## Mg3ZnSi2O8 [No. 166], ε_biax = +2.4% in the (0001) plane
DFT-PBE results
a-axis length: 5.942 angstrom
lattice parameter c: 13.84 angstrom
calculated density: 3.795 g/cm^3
nearest-neighbor distance averaged over all atoms: 1.809 angstrom
minimum distance from Si to its nearest neighbors: 1.684 angstrom
longest Si–X distance (X = first-shell neighbor): 1.693 angstrom

## PbRu3O8 [Cmmm]
DFT-PBE results
a-axis length: 6.555 angstrom
b-axis lattice constant: 6.667 angstrom
lattice parameter c: 6.397 angstrom
calculated density: 7.584 g/cm^3
nearest-neighbor distance averaged over all atoms: 1.984 angstrom
minimum distance from Ru to its nearest neighbors: 1.936 angstrom

## Ir2CoNi5Si8 [No. 6], -1% strain applied along the [010] axis
DFT-PBE results
a-axis length: 5.282 angstrom
b-axis lattice constant: 3.305 angstrom
lattice parameter c: 11.74 angstrom
calculated density: 7.792 g/cm^3
nearest-neighbor distance averaged over all atoms: 2.309 angstrom
minimum distance from Co to its nearest neighbors: 2.259 angstrom

## FeNiB [Fmmm], +1.5% uniaxial strain along [001]
DFT-PBEsol results
a-axis length: 4.112 angstrom
b-axis lattice constant: 6.932 angstrom
lattice parameter c: 7.245 angstrom
calculated density: 8.063 g/cm^3
nearest-neighbor distance averaged over all atoms: 2.107 angstrom
minimum distance from Fe to its nearest neighbors: 2.161 angstrom

## CsRbPb2I6 [P4/mmm], at 4.5 GPa
DFT-PBEsol results
a-axis length: 5.902 angstrom
lattice parameter c: 11.82 angstrom
calculated density: 5.622 g/cm^3
nearest-neighbor distance averaged over all atoms: 3.188 angstrom
minimum distance from Rb to its nearest neighbors: 4.070 angstrom
longest Rb–X distance (X = first-shell neighbor): 4.173 angstrom

## eskolaite (chromic oxide), ε_biax = -2% in the (0001) plane
DFT-PBEsol results
a-axis length: 4.757 angstrom
lattice parameter c: 14.04 angstrom
calculated density: 5.502 g/cm^3
nearest-neighbor distance averaged over all atoms: 1.928 angstrom
minimum distance from Cr to its nearest neighbors: 1.928 angstrom
longest Cr–X distance (X = first-shell neighbor): 1.994 angstrom
expt.: unstrained Cr2O3 (R-3c): a = 4.93, c = 13.51 Å, density = 5.1 g/cm³ (pigment)

## K3Ca2SbO6 [No. 70], -3.6% strain applied along the [010] axis
DFT-PBEsol results
a-axis length: 7.295 angstrom
b-axis lattice constant: 9.469 angstrom
lattice parameter c: 20.20 angstrom
calculated density: 3.953 g/cm^3
nearest-neighbor distance averaged over all atoms: 2.222 angstrom
minimum distance from Ca to its nearest neighbors: 2.301 angstrom

## Ti3Ru2Al3 [No. 25], +0.8% strain applied along the [100] axis
DFT-PBE results
a-axis length: 3.202 angstrom
b-axis lattice constant: 4.334 angstrom
lattice parameter c: 8.699 angstrom
calculated density: 5.870 g/cm^3
nearest-neighbor distance averaged over all atoms: 2.627 angstrom
minimum distance from Al to its nearest neighbors: 2.551 angstrom

## TaMo3S8 [Imm2], -1% uniaxial strain along [010]
PBE+D3(BJ) results
a-axis length: 3.192 angstrom
b-axis lattice constant: 23.65 angstrom
lattice parameter c: 5.532 angstrom
calculated density: 5.767 g/cm^3
nearest-neighbor distance averaged over all atoms: 2.409 angstrom
minimum distance from Mo to its nearest neighbors: 2.405 angstrom

## Fe6PtNi [No. 123], ε_biax = +2% in the (001) plane
DFT-PBEsol results
a-axis length: 3.975 angstrom
lattice parameter c: 5.986 angstrom
calculated density: 10.34 g/cm^3
nearest-neighbor distance averaged over all atoms: 2.467 angstrom
minimum distance from Fe to its nearest neighbors: 2.445 angstrom
longest Fe–X distance (X = first-shell neighbor): 2.993 angstrom

## alpha-caesium chloride [No. 221]
DFT-PBEsol results
a-axis length: 4.071 angstrom
calculated density: 4.143 g/cm^3
nearest-neighbor distance averaged over all atoms: 3.526 angstrom
minimum distance from Cl to its nearest neighbors: 3.526 angstrom
longest Cl–X distance (X = first-shell neighbor): 3.526 angstrom
expt.: a = 4.11 Å (CsCl type, form stable below 445 C), density = 3.988 g/cm³ (CsCl type)

## AlB3P4 [No. 215], +3% strain applied along the [111] axis
DFT (LDA) results
a-axis length: 4.786 angstrom
calculated density: 2.780 g/cm^3
nearest-neighbor distance averaged over all atoms: 2.039 angstrom
minimum distance from Al to its nearest neighbors: 2.222 angstrom
longest Al–X distance (X = first-shell neighbor): 2.244 angstrom
mean strain normal to the load axis: -0.466 %

## CaMgTe2Se8 [No. 82], under 4 GPa pressure
DFT-PBEsol results
a-axis length: 6.197 angstrom
lattice parameter c: 15.01 angstrom
calculated density: 5.482 g/cm^3
nearest-neighbor distance averaged over all atoms: 2.658 angstrom

## EuSrAsI [R3m]
DFT-PBEsol results
a-axis length: 4.459 angstrom
lattice parameter c: 22.69 angstrom
calculated density: 5.627 g/cm^3
nearest-neighbor distance averaged over all atoms: 3.087 angstrom
minimum distance from Eu to its nearest neighbors: 2.966 angstrom
longest Eu–X distance (X = first-shell neighbor): 2.966 angstrom

## SnBeSSe [No. 187], under 4 GPa pressure
rev-vdW-DF2 results
a-axis length: 3.522 angstrom
lattice parameter c: 16.61 angstrom
calculated density: 4.446 g/cm^3
nearest-neighbor distance averaged over all atoms: 2.343 angstrom
mean distance between the beryllium site and the 3 closest atoms: 2.034 angstrom

## RuCo2Si6 [Immm]
DFT-PBE results
a-axis length: 3.800 angstrom
b-axis lattice constant: 5.642 angstrom
lattice parameter c: 11.41 angstrom
calculated density: 5.261 g/cm^3
nearest-neighbor distance averaged over all atoms: 2.340 angstrom

## PtNiGeSi [Pm], +3% biaxial strain in the (100) plane
DFT-PBEsol results
a-axis length: 5.279 angstrom
b-axis lattice constant: 3.598 angstrom
lattice parameter c: 6.091 angstrom
calculated density: 10.18 g/cm^3
nearest-neighbor distance averaged over all atoms: 2.372 angstrom
minimum distance from Ge to its nearest neighbors: 2.403 angstrom

## CdZnSSe [No. 156]
DFT-PBEsol results
a-axis length: 4.009 angstrom
lattice parameter c: 6.716 angstrom
calculated density: 5.130 g/cm^3
nearest-neighbor distance averaged over all atoms: 2.438 angstrom
minimum distance from S to its nearest neighbors: 2.406 angstrom
longest S–X distance (X = first-shell neighbor): 2.503 angstrom

## Nb3B4 [No. 71], ε_biax = -1% in the (001) plane
DFT-PBE results
a-axis length: 3.117 angstrom
b-axis lattice constant: 3.274 angstrom
lattice parameter c: 14.20 angstrom
calculated density: 7.383 g/cm^3
nearest-neighbor distance averaged over all atoms: 2.070 angstrom
minimum distance from Nb to its nearest neighbors: 2.370 angstrom
expt.: Nb3B4 (Immm): a = 3.137, b = 3.305, c = 14.82 Å (diffraction, on the paper's own axes); unstrained Nb3B4 (orthorhombic, Immm): density = 7.28 g/cm³ (theoretical density)

## Sr2Mn7F18 [No. 2]
PBE+U results
a-axis length: 7.121 angstrom
b-axis lattice constant: 7.629 angstrom
lattice parameter c: 7.861 angstrom

## Sn2SiGe3 [No. 156], ε_biax = +2% in the (0001) plane
DFT-PBEsol results
a-axis length: 4.272 angstrom
lattice parameter c: 10.20 angstrom
calculated density: 4.982 g/cm^3
nearest-neighbor distance averaged over all atoms: 2.542 angstrom
minimum distance from Sn to its nearest neighbors: 2.627 angstrom
longest Sn–X distance (X = first-shell neighbor): 2.656 angstrom

## MgScS2I [No. 119], ε_biax = -0.75% in the (001) plane
DFT (r2SCAN) results
a-axis length: 4.237 angstrom
lattice parameter c: 14.86 angstrom
calculated density: 3.240 g/cm^3
nearest-neighbor distance averaged over all atoms: 2.562 angstrom
minimum distance from S to its nearest neighbors: 2.449 angstrom
longest S–X distance (X = first-shell neighbor): 2.468 angstrom

## HfNb2TiC4 [C2/m]
DFT (r2SCAN) results
a-axis length: 10.53 angstrom
b-axis lattice constant: 3.170 angstrom
lattice parameter c: 5.490 angstrom
calculated density: 8.468 g/cm^3
nearest-neighbor distance averaged over all atoms: 2.215 angstrom
conventional unit cell angle β: 100.0 degrees

## BaAl2B2O7 [No. 155], ε_biax = -3% in the (0001) plane
DFT-PBEsol results
a-axis length: 4.866 angstrom
lattice parameter c: 25.40 angstrom
calculated density: 3.107 g/cm^3
nearest-neighbor distance averaged over all atoms: 1.556 angstrom
minimum distance from O to its nearest neighbors: 1.370 angstrom
longest O–X distance (X = first-shell neighbor): 1.684 angstrom
expt.: unstrained BaAl2B2O7 (R32): a = 5.001, c = 24.387 Å (single crystal)